Simulation summary

tetragonal AgO4Re (P42/m) by DFT (r2SCAN) -> computed least direct gap 2.50 eV
orthorhombic Li2O11Si5 (Aem2) by r²SCAN+rVV10 -> computed least direct gap 6.09 eV
tetragonal Ag2AuCuI4 (I-4) by hybrid DFT (HSE06) -> computed least direct gap 1.94 eV
trigonal Ca2Cl6Sr (P-31m) by hybrid DFT (HSE06) -> computed least direct gap 6.99 eV
trigonal O6PtUZn (P312) by hybrid DFT (HSE06) -> computed least direct gap 3.14 eV, density 9.08 g/cm³
orthorhombic MoO13V4 (Pmm2) by hybrid DFT (HSE06) -> computed least direct gap 2.73 eV
trigonal Be6F30GeK8Li6 (P3) by r²SCAN+rVV10 -> computed least direct gap 6.98 eV
orthorhombic GaInO3 (Pna21) by hybrid DFT (HSE06) -> computed least direct gap 3.38 eV, density 6.49 g/cm³, energy above competing phases 44 meV/atom; vs measured: GaInO3 (β-Ga2O3 type, C2/m): band gap 3.3 eV (approximate)
monoclinic O5SnZr2 (P21/c) by hybrid DFT (HSE06) -> computed least direct gap 3.33 eV
pyrite-type ZnSe2 (Pa-3) by hybrid DFT (HSE06) -> computed least direct gap 1.93 eV
K2HgO2 (I4/mmm) by DFT (r2SCAN) -> computed least direct gap 2.70 eV
Pb2ZrTiO6 (R3) by hybrid DFT (HSE06) -> computed least direct gap 3.93 eV
Ag2InRhF8 (P-1) by hybrid DFT (HSE06) -> computed least direct gap 3.26 eV
rhombohedral Ge2O3 (R-3) by hybrid DFT (HSE06) -> computed least direct gap 4.61 eV
Pb3(CN2)S2 (C2/m) by hybrid DFT (HSE06) -> computed least direct gap 2.38 eV
LiTlSnTe2 (P4/nmm) by DFT (PBE) -> computed least direct gap 0.61 eV
tetragonal BiO4P (I41/amd) by hybrid DFT (HSE06) -> computed least direct gap 6.03 eV
monoclinic H3KSn (Cm) by hybrid DFT (HSE06) -> computed least direct gap 3.33 eV
orthorhombic BiBrI2 (Pnma) by hybrid DFT (HSE06) -> computed least direct gap 2.46 eV
SiNCl (Pca21) by hybrid DFT (HSE06) -> computed least direct gap 7.07 eV
cubic CsGeI3 (Pm-3m) by hybrid DFT (HSE06) -> computed least direct gap 0.71 eV; vs measured: CsGeI3 (R3m): band gap 1.63 eV
tetragonal O4Ra2Sn (I4/mmm) by hybrid DFT (HSE06) -> computed least direct gap 4.30 eV, density 8.70 g/cm³, energy above competing phases -39 meV/atom
2H-LiNbSe2 (P63/mmc) by hybrid DFT (HSE06) -> computed least direct gap 1.67 eV
monoclinic Nd2O2Se3Ti (C2/m) by hybrid DFT (HSE06) (remark: 4f levels left out) -> computed least direct gap 0.75 eV
zinc-blende CdTe (F-43m) by PBE0 -> computed least direct gap 2.09 eV, density 5.63 g/cm³; vs measured: band gap 1.44 eV, density 5.85 g/cm³ (polycrystal, hot-pressed)
tetragonal CsF2O2Ta (P4/mmm) by hybrid DFT (HSE06) -> computed least direct gap 4.44 eV, density 6.17 g/cm³
zircon-type YAsO4 (I41/amd) by hybrid DFT (HSE06) -> computed least direct gap 6.19 eV, density 4.82 g/cm³, energy above competing phases -177 meV/atom; vs measured: density 4.85 g/cm³ (chernovite (zircon type))
orthorhombic O2S (Aea2) by hybrid DFT (HSE06) -> computed least direct gap 4.87 eV
LiBH4 (Cc) by hybrid DFT (HSE06) -> computed least direct gap 8.37 eV
Rb4ZnSbCl3 (Pmn21) by hybrid DFT (HSE06) -> computed least direct gap 1.16 eV, computed band gap with spin-orbit coupling 1.12 eV, density 3.18 g/cm³, energy above competing phases 36 meV/atom
rhombohedral GeMnNi2O6 (R3) by r²SCAN+U -> computed least direct gap 2.76 eV
CaICl (P3m1) by DFT (r2SCAN) -> computed least direct gap 4.76 eV